Computed values

vdW-DF2 predicts that NaLi2LaP2 (#164) has a direction-averaged hole mass m_h (harmonic mean) of 0.525 m₀.
PET-OMat-S (machine-learned potential) predicts that Co6BSn2 (#189) has a mean atomic volume of 12.6 Å3/atom.
As measured, unstrained Ti3Pt (A15, Pm-3n) has a band gap of 0 eV (a metal, no gap). M11-L predicts that Ti3Pt (Pm-3n) (+2.25% shear strain between [110] and [001]) has a calculated VBM–CBM gap of 0.00 eV.
DFT-PBEsol predicts that Ca2La2Pd2CuAg (Cm) (at 1 GPa) has a mean atomic volume of 23.9 Å3/atom.
SOGGA predicts that WRu2Co (Pmm2) (on the lattice of NbRu2Co) has a DOS within ~0.2 eV of E_F of 0.843 states/eV per atom.
WC gives Mn2Mo2Cr3Ru (#47) (remark: doubtful) a total magnetic moment per atom of 0.41 μB per atom.
TM predicts that LaMnNP (#129) (spins antiparallel between neighbouring (001) planes) (remark: doubtful: it includes the strain energy of another functional's geometry) has an energy difference ΔE with respect to the ferromagnetically initialised state of 7.28 meV per Mn atom.
DFT-r2SCAN gives BaSrIrMg (#160) (under biaxial strain of +2.4% in the (0001) plane) a mean atomic volume of 38.6 Å3/atom.
AM05 gives IrAlO4 (#59) (remark: doubtful: it includes the strain energy of another functional's geometry) an energy relative to the ordered I41md structure of 2.974 meV per atom.
GW (G0W0@r2SCAN) predicts that Al2PAs (R3m) (-0.8% biaxial strain in the (10-10) plane) has a calculated direct gap E_g,dir of 3.106 eV.
DFT-PBEsol predicts that ordered Li3Pb2Ta0.5Nb0.5N4 (#5) (lattice parameters set to Li6Ba4TaNbN8 values) has a calculated direct gap E_g,dir of 1.267 eV.
In experiments on V2MoO8 (Cmm2), the volume is 13.18 Å³/atom (diffraction). DFT-PBEsol predicts that V2MoO8 (Cmm2) has a mean atomic volume of 12.8 Å3/atom.
v2-sregTM gives LuMnOTe2 (#12) a calculated VBM–CBM gap of 0.00 eV.
DFT-PBEsol gives MgMnO2 (P21/m) (+2.25% shear strain between [100] and [010]) a total magnetic moment per atom of 0.00 μB per atom.
DFT-r2SCAN gives WNi4 (#87) a DOS within ~0.2 eV of E_F of 0.861 states/eV per atom.
DFT (LDA) gives LiHf2N3 (#164) a ΔE_f of -1.83 eV atom⁻¹.
DFT-PBEsol gives Ta2Si (#140) (+0.8% uniaxial strain parallel to [110]) a DOS within ~0.2 eV of E_F of 0.559 states/eV per atom, a strain energy of 0.918 meV per atom and a uniaxial stress (+ tensile, − compressive) of 2.450 GPa.
DFT-PBEsol predicts that PbMgSe2 (Pmc21) has a 50th-percentile optical transition energy of 3.990 eV.
PBEsol+SOC predicts that ScTi2FeO6 (#146) has a DOS within ~0.2 eV of E_F of 0.389 states/eV per atom, a largest on-site spin moment of 3.432 Bohr magnetons and a highest atom-resolved orbital moment m_L in absolute value of 0.090 Bohr magnetons.
rVV10 gives C8H18N2O4 (#12) (at 6 GPa) (remark: without LO-TO splitting) a highest Γ-point phonon frequency of 3124 cm-1.
OFR2 predicts that Pd2AuTe6 (#163) (remark: doubtful: it includes the strain energy of another functional's geometry) has a ΔE_f of -0.26 eV atom⁻¹.
DFT (LDA) predicts that ScAg2Zn (#225) has a DOS within ~0.2 eV of E_F of 0.594 states/eV per atom and a ⟨v_F⟩ of 5.314 10⁵ m/s.
DFT (LDA) gives ordered VTa0.5Nb0.5O4 (#35) (FM ordering) (remark: doubtful: it includes the strain energy of another functional's geometry) a ΔE_f of -2.88 eV atom⁻¹.
PET-OMat-S (machine-learned potential) predicts that K2Ta2Se3S (P3m1) has a ΔE_f of -0.95 eV atom⁻¹.